Cr<sub>5</sub>S<sub>4</sub> [I4/m], at the lattice parameters of V<sub>5</sub>S<sub>4</sub>; r²SCAN+rVV10 (remark: doubtful); magnetization M: 1.11 μB/atom
La<sub>2</sub>NiO<sub>2</sub> [I4/mmm]; HSE12; magnetization M: 0.20 μB/atom
MnRhPtGa [F-43m]; rSCAN; magnetization M: 1.24 μB/atom
W<sub>3</sub>Co [Pm-3n], at the lattice parameters of V<sub>3</sub>Co; TM; magnetization M: 0.23 μB/atom
VRhPtZn [I-4m2]; PBEsol+SOC; magnetization M: 0.08 μB/atom
Heusler TiCo<sub>2</sub>Ga, +4.5% (001) biaxial strain; hybrid DFT (HSE06) (remark: doubtful); magnetization M: 0.44 μB/atom [experimental value: unstrained TiCo2Ga (L2_1, Fm-3m): saturation moment per atom = 0.188 μB]
rhombohedral BiFeO<sub>3</sub> [R3c], (10-10) plane strained biaxially by +2%, remaining dimensions unchanged; DFT (LDA); magnetization M: 0.00 μB/atom [experimental value: BiFeO3 (perovskite): saturation moment per atom = 0.01 μB (in a saturating field, 5 K, weak ferromagnetism of canted antiferromagnet, epitaxial film, SQUID magnetometry)]
GdGa<sub>3</sub>O<sub>6</sub> [R3], under uniaxial strain of +2.4% in the [0001] direction; DFT (r2SCAN); magnetization M: 0.70 μB/atom
CsOsF<sub>6</sub> [R-3m]; HSE12; magnetization M: 0.38 μB/atom
CrCu3 [Fm-3m]; r²SCAN+SOC (remark: not the ground state); magnetization M: 0.97 μB/atom
V3FeO6 [R3]; hybrid DFT (HSE06); magnetization M: 1.10 μB/atom
CuAgCoBr4 [I-4], +1.5% uniaxial strain along [110]; r²SCAN+rVV10; magnetization M: 0.43 μB/atom
CrFe<sub>5</sub>Ir<sub>2</sub>N<sub>2</sub> [I4/mmm]; DFT (PBEsol) (remark: doubtful: two programs disagree under PBEsol); magnetization M: 0.95 μB/atom
GdIr2Si2 [I4/mmm], -1% biaxial strain in the (001) plane; MGGAC; magnetization M: 0.00 μB/atom
MnFe2Pt [I4/mmm], on the lattice of MnFe2Ni; DFT (PBEsol) (remark: doubtful); magnetization M: 0.32 μB/atom
CoAlRuCu [I4/mmm]; DFT (r2SCAN); magnetization M: 0.61 μB/atom
L10 FePt [P4/mmm], +2% uniaxial strain along [100]; r²SCAN+SOC; magnetization M: 1.79 μB/atom [experimental value: unstrained FePt (P4/mmm): net moment = 1.7 μB/atom]
Ga<sub>2</sub>FeAsS<sub>3</sub> [Cm]; AM05 (remark: not the ground state); magnetization M: 0.63 μB/atom
MnCo<sub>3</sub>Ga<sub>4</sub> [P4/mmm]; PBEsol+SOC; magnetization M: 0.29 μB/atom
MnS<sub>2</sub> [P-3m1]; hybrid DFT (HSE06); magnetization M: 1.00 μB/atom
BaIrF6 [R-3m]; v2-sregTM; magnetization M: 0.12 μB/atom
Fe3PdB2 [Fmm2]; BEEF-vdW; magnetization M: 1.13 μB/atom
W<sub>2</sub>V<sub>2</sub>SSe<sub>7</sub> [P3m1], at the lattice parameters of W<sub>2</sub>Mo<sub>2</sub>SSe<sub>7</sub>; HISS; magnetization M: 0.17 μB/atom
CaTiZnGa [F-43m]; hybrid DFT (HSE06); magnetization M: 0.41 μB/atom
Cu3In2FeS6 [C2]; DFT (LDA) (remark: not the ground state); magnetization M: 0.33 μB/atom
RuAlCl<sub>6</sub> [R-3m], under uniaxial strain of +2% in the [0001] direction; optB88-vdW (remark: not the ground state); magnetization M: 0.00 μB/atom
CsNaMoCl6 [P312], +1.2% biaxial strain in the (0001) plane; TASK; magnetization M: 0.22 μB/atom
Er<sub>2</sub>BiN<sub>2</sub> [I4/mmm], at the lattice parameters of Er<sub>2</sub>BiO<sub>2</sub>; DFT (r2SCAN); magnetization M: 1.39 μB/atom
PdFeOTe [P4/nmm]; hybrid DFT (HSE06) (remark: doubtful: it relaxed to a cell whose proportions differ from the given one's by over 8%); magnetization M: 1.12 μB/atom
CeBr<sub>2</sub>I [Cmcm], at the lattice parameters of AcBr<sub>2</sub>I; hybrid DFT (HSE06); magnetization M: 0.25 μB/atom
LuScCu<sub>4</sub>O<sub>8</sub> [I-4]; HISS; magnetization M: 0.14 μB/atom
Zr<sub>4</sub>VCr<sub>3</sub>Ge<sub>4</sub> [C2/m]; DFT (PBEsol) (remark: doubtful); magnetization M: 0.04 μB/atom